When IrRhO4 (Cmmm) is calculated with SevenNet-0 (machine-learned potential), the shear modulus (Hill average) is 73.00 GPa and the Young's modulus (Hill average) is 199.4 GPa.
When the (010) surface of Al2Se3 (Cc) (6.7 Å film) is calculated with DFT (r2SCAN), the electron affinity is 3.6 eV.
When Ni at the Co position in Cu3Co2 (R-3m) (12.5% Ni) is calculated with DFT-PBE, the density of states within about 0.4 eV of the Fermi level is 0.877 states/eV per atom, the spin polarisation near the Fermi level is -57.57 %, the net spin moment of the cell is 11.34 μB and the largest spin moment on one atom is 1.653 μB.
When a sheet of Bi5SbTe9 (Cm) (2 layers) is calculated with r²SCAN+D3(BJ), the calculated smallest direct gap is 0.719 eV.
When a sheet of 4H-GaSe (3 layers) is calculated with r²SCAN+D3(BJ), the mean distance to the nearest neighbour is 2.444 Å, the height between the outermost atoms is 20.88 Å and the mean spacing of the layers is 8.066 Å.
When the (11-20) surface of PdSe (P6_3/mmc) (7.6 Å film) is calculated with AM05, the work function is 5.2 eV.
When Fe at the vanadium position in VMoS4 (P-6m2) (1 in 4) is calculated with r²SCAN+D3(BJ) (remark: doubtful), the substitution energy is 1.9 eV.
When Fe (Fm-3m) is calculated with DFT-PBEsol (remark: doubtful), the volume is 10 Å³/atom. Experiment gives it a volume of 11.58 Å³/atom (diffraction).